At the HSE06 level, AsTaO4 (Cmmm) shows a computed bandgap of 1.9 eV.
According to HSE06@PBE, SnO (Pmn2₁) (+2.4% biaxial (010) strain at constant perpendicular cell length) has a computed bandgap of 2.2 eV. In experiments on unstrained SnO (P4/nmm), the band gap is 0.7 eV (indirect, optical absorption).
According to PBEsol, CoMn3B2 (Fmm2) has a computed bandgap of 0.0 eV.
According to rev-vdW-DF2, NbSTe (P3̄m1) has a computed bandgap of 0.0 eV.
At the HSE06@PBE level, In₂AlBZrO₆ (R3m) shows a computed bandgap of 3.3 eV.
According to PBE, SnCSi₂O₈ (C2) (P = 2 GPa) has a computed bandgap of 2.9 eV.
According to r²SCAN, 2H-WSSe (under biaxial strain of -1% in the (0001) plane) has a computed bandgap of 0.9 eV. Measurements on WSSe (P3m1) find an optical gap of 1.9 eV (film, 1 layer, 0 K, photoluminescence).
At the MS2 level, Co2CuAl (P-6m2) shows a computed bandgap of 0.0 eV.
According to HSE06@PBE, InGa3N4 (P-6m2) (on the lattice of InAl3N4) has a computed bandgap of 2.0 eV. In the lab, In0.25Ga0.75N (alloy, wurtzite, P63mc) shows a band gap of 2.71 eV (film, spectroscopic ellipsometry).
At the r²SCAN level, Ge₄SSe₇ (C2) shows a computed bandgap of 2.0 eV.
At the HSE06@PBE level, YGe2SbTe5 (P3m1) (+1.5% biaxial strain in the (0001) plane, other dimensions held) shows a computed bandgap of 0.8 eV.
At the GW (G0W0 from PBE) level, GaBP₂ (R3m) (+1% strain applied along the [0001] axis) shows a computed bandgap of 1.0 eV.
According to HSE06, Ba₄Ti₂PtO₁₀ (Cmce) (+2% strain applied along the [010] axis) has a computed bandgap of 3.7 eV.
According to PBE+D3(BJ), wurtzite GaN (P6₃mc) has a computed bandgap of 1.7 eV. When it is measured, the band gap is 3.39 eV (2H, 300 K).
At the r²SCAN level, Y₃GeN₃O₂ (Fmm2) (under biaxial strain of -0.75% in the (001) plane) shows a computed bandgap of 2.7 eV.
According to HSE06@PBE, Hf₂ZrSnO₈ (I4̄2m) has a computed bandgap of 5.6 eV.
According to HSE06, half-Heusler GdPtBi has a computed bandgap of 0.0 eV.
At the r²SCAN level, BaSrHf₂O₆ (P4/mmm) (in the unit cell of BaSrTi₂O₆) shows a computed bandgap of 4.5 eV.
According to PBE0@PBE, cubic SrSnO3 (Pm-3m) has a computed bandgap of 3.5 eV. In the lab, SrSnO3 (orthorhombic perovskite, Pnma) shows a band gap of 4.27 eV (indirect).
According to HSE06@PBE, Sr₄As₂O (I4/mmm) has a computed bandgap of 2.0 eV.
At the WC level, Ru₃AuAlB₇ (Pm) (under biaxial strain of -1% in the (001) plane) shows a computed bandgap of 0.0 eV.
According to HSE06, BaHfTi₂O₇ (Imma) (P = 8 GPa) has a computed bandgap of 4.2 eV.
At the HSE06@PBE level, HfGeSi₂O₈ (Pm) shows a computed bandgap of 3.9 eV.
At the PBEsol level, cubic CaHfO₃ shows a computed bandgap of 3.6 eV.